When ZnO in F-43m is calculated with GW (G0W0 from PBE), the calculated minimum direct band gap is 1.740 eV. Experimentally, it has a band gap of 3.27 eV (zinc blende).

When diarsenic triselenide in C2/m, No. 12 is calculated with r2SCAN+rVV10, the calculated minimum direct band gap is 0.825 eV. In experiments on As2Se3 (phase not stated), the smallest direct gap is 2.0 eV (single crystal, 300 K, optical absorption).

When CdMgSe3Zn in P3m1, No. 156 is calculated with HSE06@PBE, the calculated minimum direct band gap is 2.010 eV.

When hafnium germanate in P-4m2, No. 115 is calculated with PBE, the calculated minimum direct band gap is 1.030 eV.

When cubic SrTiO3 in Pm-3m (+1% biaxial strain in the (111) plane) is calculated with HSE06, the calculated minimum direct band gap is 3.425 eV. In experiments on unstrained SrTiO3 (cubic perovskite, Pm-3m), the smallest direct gap is 3.75 eV (Γ-Γ).

We ran HSE06@PBE on Ba2HfO6Zr in P4/mmm, No. 123 ((110) in-plane biaxial strain of -0.8%) and found that its calculated minimum direct band gap is 5.356 eV.

When Cd2HgMg2Se5 in P3m1, No. 156 ((11-20) in-plane biaxial strain of +1.5%) is calculated with BLYP+D3(BJ), the calculated minimum direct band gap is 0.296 eV.

We ran HSE06@PBE on Al2GaInSb4 in Pmm2, No. 25 (at 4 GPa) and found that its calculated minimum direct band gap is 1.513 eV.

When B1 aluminium nitride ((111) in-plane biaxial strain of +1%) is calculated with GW (G0W0 from PBE), the calculated minimum direct band gap is 6.764 eV. As measured, AlN (F-43m) has a smallest direct gap of 5.93 eV (film, spectroscopic ellipsometry).

When Al2GaInN4 in P-42m, No. 111 (applied [110]–[001] shear of +4.5%) is calculated with r2SCAN+D3(BJ), the calculated minimum direct band gap is 2.366 eV.

We ran PBE0@PBE on ordered Si0.75Ge0.25O2 in Pmmm, No. 47 (ε = +1.5% along [100], all other strain components zero) and found that its calculated minimum direct band gap is 6.581 eV.

When cubic strontium hafnium oxide is calculated with GW (G0W0 from PBE), the calculated minimum direct band gap is 5.874 eV. Experiment gives SrHfO3 (Pnma) a band gap of 6.1 eV (film, spectroscopic ellipsometry).